DFT results

With DFT (PBEsol), we obtain for a neutral Cs vacancy defect in Cs2ZrO3 [Cmcm] (36-atom cell) a total spin moment per cell of 0.999 μB and a max. atomic spin moment m_s of 0.073 μB.
With r2SCAN meta-GGA, we obtain for a (110) film of PtPdTe4 (about 12 Å thick (on the ordered crystal's own axes)) an electron work function of 4.80 eV.
Calculations on Ag2HgSnS2Se2 [P1] with PET-OMAD-S (machine-learned potential) yield a Θ_D (elastic) of 165.6 K.
Calculations on the (100) facet of ordered PdSe0.5S1.5 [P21] (11.5 Å film) with DFT (PBEsol) yield a surface energy per unit area of 0.63 J m-2.
Calculations on the (11-20) facet of Ga2Al3PAs4 [R3m] (4.0 Å film) with PET-MAD-S 1.6 (machine-learned potential) yield a surface energy per unit area of 0.65 J m-2.
With r2SCAN meta-GGA, we obtain for a neutral Sr-on-K antisite defect in K2SrNiN6O12 [Fm-3] (44-atom cell) a mean radial displacement of the defect's first coordination shell (positive outward) of -0.133 Å and a maximum atomic displacement in the host lattice of 0.280 Å.
Calculations on the (101) facet of HfZr2Zn3 [P4/mmm] (12.4 Å film) with DFT (PBEsol) yield an electron work function of 3.98 eV.
Calculations on a neutral Al-on-Ir antisite defect in Hf2IrAl3 [P63/mmc] (36-atom cell) with r2SCAN meta-GGA yield an average DOS within approximately ±0.4 eV of the Fermi level of 0.685 states/eV per atom.
Experimentally, MgZn3O4 (alloy, P63mc) has a band gap of 3.83 eV (film, optical absorption). With HSE06 hybrid DFT, we obtain for the (100) surface of MgZn3O4 [I4/mmm] (8.5 Å film) a calculated energy gap of 2.73 eV.
Calculations on the (110) facet of Pd3ZnIn2 [P4/mmm] (11.2 Å film) with HSE06 hybrid DFT (remark: doubtful: it includes the strain energy of another functional's geometry) yield a surface energy per unit area of 0.98 J m-2.
With HSE06 hybrid DFT, we obtain for Mg4Sc5Ni [P4/mmm] (remark: doubtful: a missing or small moment may come from starting with too little spin, or none) a max. atomic spin moment m_s of 0.003 μB.
Calculations on K replacing Ag in AgBS2 [R3c] (1 in 6) with DFT (PBEsol) yield a strong optical absorption onset E_onset at 10 μm⁻¹ of 2.212 eV, a reflectance (589 nm) of 26.23 %, a 589 nm refractive index of 3.067, an optical extinction coefficient at a wavelength of 589 nm of 0.299, a 193 nm refractive index of 2.132 and an optical extinction coefficient at a wavelength of 193 nm of 1.262.
Calculations on a neutral Zn vacancy in Sc4Pt2AgZn [R-3m] (32-atom cell) with r2SCAN meta-GGA yield a mean radial displacement of the defect's first coordination shell (positive outward) of -0.062 Å and a maximum atomic displacement in the host lattice of 0.074 Å.
With r²SCAN+D3(BJ)-ATM, we obtain for HfZr3Pt4Ga2Bi2 [C2] a m_h* (harmonic average over directions) of 0.424 m0 and a formation energy referenced to the I-42d phases of Zr2Pt2GaBi and Hf2Pt2GaBi of -0.374 meV per atom.
With GAM, we obtain for a slab model of the (100) surface of V3C (about 8 Å thick, with Nb for the outermost V) a calculated energy gap of 0.00 eV.
Calculations on the (111) surface of IrRh3 [Pm-3m] (8.8 Å film) with r2SCAN meta-GGA yield a mean nearest-neighbour distance of 2.655 Å, a film thickness measured between the outermost atomic centers of 6.487 Å and a minimum distance between any two atoms of 2.651 Å.
Calculations on Y5ScN6 [C2/m] with DFT (PBEsol) (remark: without LO-TO splitting) yield a top zone-centre optical mode of 574 1/cm.
With r2SCAN meta-GGA, we obtain for the (110) facet of TiAgZnIn [P4mm] (6.3 Å film) a mean nearest-neighbour distance of 2.745 Å, a film thickness measured between the outermost atomic centers of 4.669 Å and a minimum distance between any two atoms of 2.646 Å.
With r²SCAN+D3(BJ)-ATM, we obtain for a neutral Y vacancy (4-fold site) in Y5InGa2 [I4/mcm] (32-atom cell, from the pure elements) a defect formation energy of 1.81 eV.
Calculations on CaNi2Cu4 [I4/mmm] with HSE06 hybrid DFT yield a calculated energy gap of 0.00 eV.
With DFT (PBEsol), we obtain for Pt2CuAl3 [P4/mmm] an average DOS within approximately ±0.4 eV of the Fermi level of 0.289 states/eV per atom.
Calculations on Zr3Sc5Fe2Co6 [C2] with MACE-MPA-0 (machine-learned potential) yield an E_f of -0.30 eV/atom.
With SG4, we obtain for the (101) facet of WCo5Al4 [P4/mmm] (10.9 Å film) an average DOS within approximately ±0.2 eV of the Fermi level of 0.751 states/eV per atom.
With DFT (PBEsol), we obtain for the (101) facet of Ti6CBi2 [I4/mmm] (14.5 Å film) an electron work function of 3.95 eV.